Calculated properties

ε-tantalum nitride (P$\bar{6}$2m), (10$\bar{1}$0) slab, film thickness 7.5 Å | PBE | electron work function 4.38 eV [experimental value: TaN (phase not stated): work function = 4.3 eV (film, approximate, gate metal)]
CdI2-type iron(II) bromide, sheet, 4 ML | rev-vdW-DF2 | electron work function 5.42 eV
hexagonal close-packed zirconium, (10$\bar{1}$0) slab, film thickness 8.3 Å | RPBE | electron work function 4.27 eV [experimental value: Zr (P63/mmc): work function = 4.1 eV (thermionic emission)]
indium, (110) film, thickness of about 13 Å, with substitution of the outermost In by Ta | LDA | electron work function 4.96 eV
tetragonal Ni$_2$MnGa (I4/mmm), (100) slab, film thickness 3.7 Å | PBEsol | electron work function 4.40 eV
tantalum arsenide, (100) film, thickness t ≈ 9 Å | HSEsol | electron work function 5.02 eV
hexagonal BaTaS$_3$ (P6$_3$/mmc), (10$\bar{1}$0) slab, film thickness 17.7 Å | PBE | electron work function 2.88 eV
rock-salt tantalum carbide, (001) slab, film thickness 6.7 Å | revPBE | electron work function 3.42 eV [experimental value: work function = 4.3 eV ((001) face, experiment quoted from Aizawa)]
monoclinic FeMoSi$_2$ (P2$_1$), (100) slab, film thickness 9.3 Å | PBEsol | electron work function 3.94 eV
Ti2Sn2TeS3Se4, sheet | PBE (remark: doubtful) | electron work function 5.70 eV
orthorhombic Fe$_3$Co$_2$Ni (Cmmm), (100) slab, film thickness 3.8 Å | PBEsol | electron work function 4.88 eV
trigonal silicon ditelluride (P$\bar{3}$m1), sheet, 2 ML | LDA | electron work function 5.04 eV
hexagonal ordered Ta$_{0.5}$Nb$_{0.5}$C (P$\bar{6}$m2), (11$\bar{2}$0) slab, film thickness 6.1 Å | PBEsol | electron work function 3.84 eV
orthorhombic AuCuAl$_4$ (Cmme), (110) slab, film thickness 8.8 Å | LDA | electron work function 4.54 eV
YInN2 (I41/amd), (001) surface, 9.3 Å film | LDA (remark: doubtful) | electron work function 4.10 eV
AlB2-type LuB2 (P6/mmm), (11-20) surface, 9.6 Å film | PBEsol | electron work function 3.46 eV
Ir2ZnB2 (I4/mmm), (101) surface, 11.5 Å film | LAK | electron work function 4.49 eV
B2 AgY, (110) slab, film thickness 12.7 Å | r²SCAN | electron work function 3.35 eV
monoclinic HfCoNiSi$_2$ (C2/m), (010) slab, film thickness 5.5 Å | r2SCAN+rVV10 | electron work function 4.71 eV
orthorhombic TiNbO$_4$ (Cmmm), (010) slab, film thickness 13.6 Å | PBEsol | electron work function 4.50 eV
trigonal CoCuSn$_2$ (P$\bar{3}$m1), (10$\bar{1}$0) slab, film thickness 6.9 Å | RPBE | electron work function 3.91 eV
Au2InGa2 (P63/mmc), (0001) surface, 19.3 Å film | LDA | electron work function 4.29 eV
WMoN2 (Imm2), (100) surface, 4.3 Å film | PBEsol | electron work function 4.32 eV
Cu3Au-type PdAu$_3$, (111) slab, film thickness 9.3 Å | PBE | electron work function 5.29 eV
orthorhombic Ag$_2$CuSn (Pmn2$_1$), (100) slab, film thickness 4.6 Å | PBEsol | electron work function 4.54 eV
hexagonal AgAl$_3$ (P$\bar{6}$m2), (11$\bar{2}$0) slab, film thickness 10.1 Å | PBEsol | electron work function 4.18 eV
rhombohedral AuAg (R$\bar{3}$m), (10$\bar{1}$0) slab, film thickness 4.2 Å | PBE | electron work function 4.84 eV
hexagonal BaMoS$_3$ (P6$_3$/mmc), (10$\bar{1}$0) slab, film thickness 11.5 Å | PBEsol | electron work function 3.68 eV
γ-molybdenum monocarbide (P$\bar{6}$m2), (11$\bar{2}$0) slab, film thickness 10.1 Å | PBE | electron work function 4.21 eV [experimental value: MoC (phase not stated): work function = 3.8 eV]
tetragonal NbWO$_4$ (P$\bar{4}$2$_1$m), (100) slab, film thickness 4.9 Å | PBE | electron work function 4.54 eV
hexagonal Cu$_2$SnBi (P$\bar{6}$m2), (11$\bar{2}$0) slab, film thickness 4.2 Å | optB88-vdW | electron work function 4.39 eV
orthorhombic PdNiGe$_2$ (Pmn2$_1$), (010) slab, film thickness 5.6 Å | optB86b-vdW | electron work function 4.67 eV